Calculated properties

Q: What does HSE give for monoclinic Cs4TlPb2BiF12 (space group P21/m, #11)?
A: The net magnetic moment μ is 0.00 Bohr magnetons per atom.

Q: What does r2SCAN+rVV10 give for the (110) orthorhombic BiHf5Si5BO24 surface (space group Imm2, #44)?
A: The surface energy per unit area is 1.32 J/m2.

Task: estimate the HSE result for Cs2Al4SiP6 (space group P-4m2).
Answer: theoretical Eg 0.79 eV

Q: What does HSE give for trigonal Ag3Zn8AuSc4O16 (space group P-3m1, #164)?
A: The theoretical Eg is 2.69 eV.

Task: estimate the r²SCAN result for the (01-12) surface of CoNi3 (space group R-3m).
Answer: surface energy per unit area 2.28 J/m2

Task: estimate the r²SCAN result for rhombohedral Ni3Ga2Te2 (space group R-3m, #166).
Answer: ρ 7.67 g/cm^3, energy relative to the most stable decomposition products 92 meV/atom, E_coh 3.71 eV/atom and N(EF) 0.27 per eV per atom

Experiment gives CuFeS2 (tetragonal, I-42d) a formation enthalpy of -0.4933 eV/atom (298 K).
Q: What does r²SCAN give for orthorhombic CuFeS2 (space group Pmc21, #26)?
A: The formation energy is -0.53 eV/atom.

Task: estimate the GGA-PBEsol result for tetragonal Ta2Ir2AlSb (space group I-42d, #122).
Answer: bulk modulus K 199 GPa

Task: estimate the r2SCAN+rVV10 result for Al2Te2Se (space group Cc).
Answer: ρ 4.31 g/cm^3, energy relative to the most stable decomposition products 19 meV/atom and E_coh 3.71 eV/atom

Q: What does r2SCAN+U give for La2NiHfO6 (space group P21/c)?
A: The formation energy is -3.35 eV/atom.

Q: What does r2SCAN+rVV10, against HSE06's band edges give for interstitial H in Zn2Be8PoTe9 (space group P1)?
A: The deepest defect transition level, from the nearer of the VBM and CBM is 0.80 eV, the donor CTL below the CB minimum is 1.79 eV, the acceptor ionisation energy (EA − EV) is 0.80 eV and the formation energy of interstitial H⁺ with the Fermi level at the valence band maximum is 1.41 eV.

Q: What does r²SCAN give for trigonal Co18Pt6Cu3Si (space group P-3m1, #164)?
A: The cell volume per atom is 12.0 Å3/atom.

Q: What does r²SCAN give for triclinic Ba13Bi11O36 (space group P-1, #2)?
A: The net magnetic moment μ is 0.00 Bohr magnetons per atom.

Q: What does r2SCAN+rVV10 give for the (131) orthorhombic ThSi surface (space group Cmcm, #63)?
A: The work function Φ is 3.04 eV.

Q: What does r2SCANh give for monoclinic HgGaO2 (space group C2/m, #12)?
A: The net magnetic moment μ is 0.00 Bohr magnetons per atom.

Task: estimate the HSE result for tetragonal Li2GaAlSi4As8 (space group P-4, #81).
Answer: theoretical Eg (with SOC) 1.37 eV

Q: What does r2SCAN+U+rVV10 give for the (001) triclinic CuSeO4 surface (space group P-1, #2)?
A: The E_vac − E_VBM is 8.28 eV.

Experimentally, Sc2O3 (Ia-3) has a volume of 11.80 Å³/atom (diffraction).
Q: What does r²SCAN give for Sc2O3 (space group R-3m)?
A: The cell volume per atom is 13.1 Å3/atom.

Task: estimate the r2SCAN+U+rVV10 result for CuZrTiO5 (space group P212121).
Answer: bulk modulus K 170 GPa

Task: estimate the r²SCAN result for the (211) cubic CaCoGe3 surface (space group Pm-3n, #223) (without spin polarization).
Answer: surface energy per unit area 1.04 J/m2

In the lab, InGaO3 (β-Ga2O3 type, C2/m) shows a band gap of 3.3 eV (approximate).
Task: estimate the HSE result for orthorhombic InGaO3 (space group Pna21, #33).
Answer: theoretical direct band gap 3.27 eV and theoretical Eg (with SOC) 3.27 eV

Task: estimate the r²SCAN result for D03 Fe3Co (space group Fm-3m).
Answer: ρ 8.22 g/cm^3, energy relative to the most stable decomposition products 17 meV/atom, E_coh 4.79 eV/atom and N(EF) 0.32 per eV per atom

Measurements on Ca3(BO3)2 (R-3c) find a formation enthalpy of -3.2309 eV/atom (298 K).
Task: estimate the r²SCAN result for takedaite (Ca3(BO3)2).
Answer: formation energy -3.15 eV/atom

Q: What does r2SCAN+rVV10 give for Ba2Mg(BO3)2 (space group R-3m)?
A: The formation energy is -3.08 eV/atom.

Task: estimate the r2SCAN+D4 result for rhombohedral LiB2C2 (space group R-3m, #166).
Answer: ρ 2.10 g/cm^3, energy relative to the most stable decomposition products 272 meV/atom and N(EF) 0.24 per eV per atom

Q: What does r2SCAN, from the Fermi surface give for orthorhombic Re3MnIr4 (space group Pmm2, #25)?
A: The mean plasma energy ħω_p is 3.37 eV.

Task: estimate the r²SCAN result for orthorhombic Zr12Si8SeS3 (space group Pmm2, #25).
Answer: bulk modulus K 133 GPa

Q: What does r²SCAN give for the (100) surface of ZrGa2 (space group Cmmm) (slab: large)?
A: The ΔE_H* (r2SCAN) is -0.14 eV, the ΔE_N* (r2SCAN) is -0.70 eV and the r2SCAN adsorption energy of H relative to that of N is 0.56 eV.

Q: What does r2SCAN+rVV10 give for monoclinic Na2InGaGe4N8 (space group Pc, #7)?
A: The elastic shear modulus is 77 GPa and the Young's modulus of elasticity is 199 GPa.

In experiments on CsK2Sb (Fm-3m), the band gap is 1.0 eV.
Task: estimate the HSE result for cubic CsK2Sb.
Answer: theoretical direct band gap 1.77 eV and theoretical Eg (with SOC) 1.60 eV

Task: estimate the r²SCAN result for monoclinic LiCaYMg3N4 (space group Pc, #7).
Answer: elastic shear modulus 91 GPa and Young's modulus of elasticity 218 GPa

Task: estimate the r2SCAN+rVV10 result for NiAs-type MgPo (space group P63/mmc).
Answer: net magnetic moment μ 0.00 Bohr magnetons per atom